First-principles data

* trirutile-type NiSb₂O₆: DFT (PBEsol) atomic volume 11.2 Å3/atom
* HfMn₂O₃ (P6̄2c): SOGGA11 atomic volume 11.4 Å3/atom
* SrSbH (P1): DFT (PBEsol) atomic volume 24.3 Å3/atom
* Ca₃SbBr₃ (Pm3̄m): SCAN atomic volume 32.3 Å3/atom
* Ag₂CdSiS₄ (I4̄2m): PET-MAD-S 1.6 (machine-learned potential) atomic volume 22.3 Å3/atom
* Ni₃Fe (P4/nmm): DFT (PBEsol) atomic volume 10.6 Å3/atom; vs observed: Ni3Fe (Pm-3m): volume = 11.14 Å³/atom (diffraction)
* Tl₄CdHgSi₂Te₈ (P4̄2m): DFT (PBEsol) atomic volume 30.3 Å3/atom
* SbInO₃ (R3c): r2SCAN meta-GGA atomic volume 15.8 Å3/atom
* MgZr₅ScSn (Amm2): r2SCAN meta-GGA atomic volume 22.5 Å3/atom
* Cu2Fe2Co2SnGe3 (Pmm2): PET-OMat-S (machine-learned potential) atomic volume 13.7 Å3/atom
* Cs₈K₂Cu₂O₄TeS (I4/mmm): HSE06 hybrid DFT atomic volume 35.2 Å3/atom
* Fe2PtB2 (P4/mbm): r2SCAN meta-GGA atomic volume 10.0 Å3/atom
* MnFe₂Co₃ (Cmmm): PET-OMat-S (machine-learned potential) atomic volume 11.4 Å3/atom
* LaZn₂GeN (Cmcm): optPBE-vdW atomic volume 17.5 Å3/atom
* MoIrAl (Imma): PET-OMat-S (machine-learned potential) atomic volume 14.9 Å3/atom
* Nb4CrN5 (I4/m): SevenNet-l3i5 (machine-learned potential) atomic volume 10.7 Å3/atom
* Ti₄NiZn (P4/mmm): DFT (PBEsol) atomic volume 14.9 Å3/atom
* marcasite-type NiSe₂: DFT (PBEsol) atomic volume 17.2 Å3/atom; vs observed: NiSe2 (Pa-3): volume = 17.67 Å³/atom (diffraction)
* Ni₂GaP (P2₁/c): MACE-MPA-0 (machine-learned potential) atomic volume 12.8 Å3/atom
* PtCo₂Ru₂Al₅ (C2/m): r2SCAN meta-GGA atomic volume 14.1 Å3/atom
* Ca₂LaZn₂Ga₂ (R3̄m): DFT (PBEsol) atomic volume 25.0 Å3/atom
* ZrSnTe4 (Imma): DFT (PBEsol) atomic volume 31.1 Å3/atom
* Cu₂AgInP₂O₈ (C2/m): DFT (PBEsol) atomic volume 12.2 Å3/atom
* AgBr₃ (R3̄m): PET-OMAD-S (machine-learned potential) atomic volume 30.3 Å3/atom